DFT results

Within r²SCAN, brookite (TiO2) is found to have a volume of 10.7 Å³ per atom. When it is measured, the volume is 10.72 Å³/atom (diffraction).